| Crystal | Space group | Case | Method | Remark | Result | expt. |
|---|---|---|---|---|---|---|
| LiLaBi | P6_3/mmc | - | r2SCAN+rVV10 | - | formation enthalpy -0.90 eV per atom | - |
| K3LaF7 | Cm | - | r²SCAN | - | current spin polarisation P -100 % | - |
| Ca4Ag2Sn | R-3m | 119Sn Mössbauer spectrum | r²SCAN | - | δIS (Sn, rel. to CaSnO3 or SnO2) 1.98 mm/s; Sn quadrupole splitting 0.05 mm/s; Vzz(Sn) -0.63 ×10²¹ V/m²; ηQ(Sn) 0.00 | - |
| VIr2Zn2 | Cmmm | - | r²SCAN | - | mean Bader atomic volume of vanadium 8.5 Å³; mean Bader atomic volume of iridium 18.2 Å³; mean Bader atomic volume of zinc 13.5 Å³ | - |
| Ti4NbN | C2/c | - | r²SCAN | - | 450 nm reflectance 50 %; 550 nm reflectance 53 %; 633 nm reflectance 54 %; 650 nm reflectance 55 % | - |
| BaEu2I6 | P-31m | - | r2SCAN+rVV10 | - | net spin moment 1.56 μB per atom | - |
| Sc8C3NSe3 | R-3m | - | r²SCAN | - | 4p-projected electron count per Se site in the occupied bands 4.7; occupied Se 4p band centre relative to EF -4.29 eV | - |
| C20H24 | R-3 | - | r2SCAN+rVV10 shifted to the HSE06 gap | - | n(0) 1.73; electronic contribution to the dielectric constant 2.99; 589 nm refractive index 1.77; birefringence Δn at long wavelengths 0.049; Δn at 589 nm 0.055; Abbe number 26 | - |
| Ag2Te4O11 | P-1 | - | r²SCAN | - | calculated minimum direct band gap with spin-orbit coupling 1.93 eV | - |
| La2GaBi | Cmcm | - | r2SCAN+rVV10 | - | average La Bader charge 1.44 e; average Ga Bader charge -1.29 e; average Bi Bader charge -1.59 e | - |
| AgHg2InSe4 | Cm | - | r2SCAN+rVV10 | - | G 12.1 GPa; E 33.3 GPa; Poisson's coefficient ν 0.38; volumetric mass density 6.93 g cm⁻³; bulk modulus −V(∂P/∂V) 44.3 GPa; universal anisotropy index A^U 0.35 | - |
| Y5Sb4Se | I4/mmm | - | r2SCAN+rVV10 | - | average Y Bader charge 1.74 e; average Sb Bader charge -1.78 e; average Se Bader charge -1.55 e | - |
| C6H18I6N2Pb | P2_1/c | - | r2SCAN shifted to the HSE06 gap with spin–orbit coupling | - | calculated excess of the optical onset over the energy gap 0.01 eV; threshold energy for direct absorption of 10 per micrometer 2.80 eV; direct contribution to the absorption coefficient at 589 nm 1.6 per μm; ideal solar cell efficiency for a 0.5 μm thick absorber with direct absorption only 20.5 % | - |
| WRh2 | Pnma | - | r²SCAN | - | Vzz(W) 3.54 ×10²¹ V/m²; ηQ(W) 0.45 | - |
| gadolinium aluminum garnet (Gd3Al5O12) | - | - | r²SCAN | - | net spin moment 0.00 μB per atom | - |
| Sc4AgAl3 | Pmmm | - | r²SCAN | - | electronic DOS at the Fermi energy 0.66 per eV per atom | - |
| Zr4MnGa3 | Pmm2 | - | r²SCAN | metallic, and in good metals electrons carry most of the heat | B/G 1.82; compressional wave velocity 5.32 km s⁻¹; shear-wave speed cs 3.00 km s⁻¹; Debye-averaged speed of sound 3.34 km s⁻¹; TD 371 K; minimum lattice thermal conductivity κ_min 0.88 W m⁻¹ K⁻¹ | - |
| TiMoAuAl | Pmmm | - | r²SCAN | - | 3d-projected electron count per Ti site in the occupied bands 2.8; occupied Ti 3d band centre relative to EF -1.81 eV; 4d-projected electron count per Mo site in the occupied bands 5.6; occupied Mo 4d band centre relative to EF -1.67 eV; 5d-projected electron count per Au site in the occupied bands 9.5; occupied Au 5d band centre relative to EF -5.71 eV | - |
| MgCd2O3 | Cmc21 | - | GW (G₀W₀@r2SCAN) | - | Z_VBM 0.73; quasi-particle pole strength at the conduction band bottom 0.81; calculated fundamental gap including spin–orbit effects 2.54 eV; calculated minimum direct band gap with spin-orbit coupling 2.54 eV | - |
| C4H10Cl2S2Zn | P2_1/c | - | r2SCAN+rVV10 | - | Vzz(Zn) 4.77 ×10²¹ V/m²; ηQ(Zn) 0.58; abs(CQ) for Zn 14.1 MHz; maximum zinc nuclear quadrupole resonance (NQR) frequency 3.99 MHz | - |
| Co3GaGe2 | P6/mmm | - | r²SCAN | - | volume-specific absorption cross-section σ_abs/V of a small sphere in H₂O (400–700 nm) 16 μm²/μm³; volume-specific absorption cross-section σ_abs/V of a small sphere in H₂O (700–1350 nm) 4.7 μm²/μm³ | - |
| B2 FeRh | Pm-3m | - | r²SCAN | - | G 86.3 GPa; E 229 GPa; Poisson's coefficient ν 0.32; volumetric mass density 9.84 g cm⁻³; bulk modulus −V(∂P/∂V) 216 GPa; universal anisotropy index A^U 0.46 | Young's modulus 170 GPa (measured Young's modulus) |
| Pt2AgZn | P4/mmm | - | r²SCAN | - | N(EF) including spin-orbit coupling 0.31 per eV per atom | - |
| Mg2Ta2Ir3 | R-3m | - | r²SCAN | - | volume per atom 17.6 Å³ per atom | - |